{"compound": "Rb2ZrI3Br3", "space_group": "R-3m, #166", "system": "at 3 GPa", "method": "r²SCAN", "computed Eg^dir [eV]": 1.903}
{"compound": "C6H3Cl3", "space_group": "C2/c, #15", "system": "-2.4% biaxial strain in the (001) plane", "method": "GW (G₀W₀@r2SCAN)", "computed Eg^dir [eV]": 6.383}
{"compound": "Au2HgSiSSe3", "space_group": "Cm, #8", "method": "PBE0", "computed Eg^dir [eV]": 1.785}
{"compound": "CF3I", "space_group": "Cmce, #64", "method": "r2SCAN+rVV10", "computed Eg^dir [eV]": 3.849}
{"compound": "ZrTiPd2Si2", "space_group": "R3m", "method": "LDA", "computed Eg^dir [eV]": 1.182}
{"compound": "Si2CN4", "space_group": "Aea2, #41", "system": "-3% biaxial strain in the (010) plane", "method": "HSE06", "computed Eg^dir [eV]": 5.790, "E_strain [meV/atom]": 14.23, "average in-plane stress (tensile positive) [GPa]": -5.840}
{"compound": "Lu2Pt2O7", "space_group": "Fd-3m", "system": "-3.6% biaxial strain in the (111) plane", "method": "mBJ", "computed Eg^dir [eV]": 2.666}
{"compound": "Zn2Sb2O7", "space_group": "C2/m, #12", "method": "HSE06", "computed Eg^dir [eV]": 3.616}
{"compound": "C6H4S4", "space_group": "P-1", "system": "at 1.5 GPa", "method": "rVV10", "computed Eg^dir [eV]": 1.443}
{"compound": "CSi5", "space_group": "C222, #21", "method": "HSE06", "computed Eg^dir [eV]": 0.427}
{"compound": "In2AlPAs2", "space_group": "P3m1, #156", "system": "at 6 GPa", "method": "SCAN", "computed Eg^dir [eV]": 1.204}
{"compound": "3R β-CuCNS", "system": "+1.6% uniaxial strain along [11-20]", "method": "HSE06", "computed Eg^dir [eV]": 3.639, "harmonic average of the effective mass of holes over crystal directions [m_0]": 0.700, "E_strain [meV/atom]": 0.326, "applied uniaxial stress (σ > 0 for tension) [GPa]": 0.312, "measured": "CuCNS (rhombohedral beta-CuCNS, R3m): smallest direct gap = 3.84 eV (film, UV-vis absorption)"}
{"compound": "c-trihafnium tetranitride", "system": "-1.5% biaxial strain in the (110) plane", "method": "GW (G₀W₀@PBEsol)", "computed Eg^dir [eV]": 1.632, "measured": "unstrained Hf3N4 (I-43d): band gap = 1.8 eV (at an unstated temperature, by x-ray absorption and emission)"}
{"compound": "AuBiOSe", "space_group": "P4/nmm, #129", "method": "HSE12", "computed Eg^dir [eV]": 1.257}
{"compound": "trifluorophosphine sulfide", "space_group": "Pmn21, #31", "system": "at 8 GPa", "method": "DD-RSH-CAM", "computed Eg^dir [eV]": 8.448}
{"compound": "Cs2I3BrF2", "space_group": "I4mm, #107", "method": "HISS", "computed Eg^dir [eV]": 3.235}
{"compound": "C5H5NS3", "space_group": "P-1, #2", "method": "HISS", "computed Eg^dir [eV]": 3.183}
{"compound": "WMo3Se8", "space_group": "P-6m2", "system": "-3% biaxial strain in the (0001) plane, other dimensions held", "method": "GFN1-xTB (tight binding)", "remark": "doubtful: it relaxed to a cell whose proportions differ from the given one's by over 8%", "computed Eg^dir [eV]": 1.476}
{"compound": "lithium metatantalate", "space_group": "Cmcm, #63", "method": "GW (G₀W₀@PBE)", "computed Eg^dir [eV]": 5.742, "measured": "LiTaO3 (R3c): smallest direct gap = 4.9 eV (298 K)"}
{"compound": "LuSF", "space_group": "R-3m, #166", "system": "+3.38% shear strain between [0001] and [11-20]", "method": "DD-PBE0", "computed Eg^dir [eV]": 4.758}
{"compound": "scheelite lutetium vanadate", "system": "-2.4% biaxial strain in the (110) plane", "method": "HSE06", "computed Eg^dir [eV]": 3.986, "measured": "unstrained LuVO4 (I41/amd): band gap = 3.87 eV (luminescence excitation spectra)"}
{"compound": "In5P2As3", "space_group": "I-4m2, #119", "method": "r²SCAN", "computed Eg^dir [eV]": 0.422, "measured": "In5P2As3 (alloy, F-43m): band gap = 0.79 eV (film, 77 K, photoluminescence)"}
{"compound": "caesium fluoride", "space_group": "Fm-3m, #225", "system": "on the lattice of TlF", "method": "PBEsol", "computed Eg^dir [eV]": 4.988}
{"compound": "BiS2", "space_group": "C2/m", "method": "LAK", "computed Eg^dir [eV]": 1.869}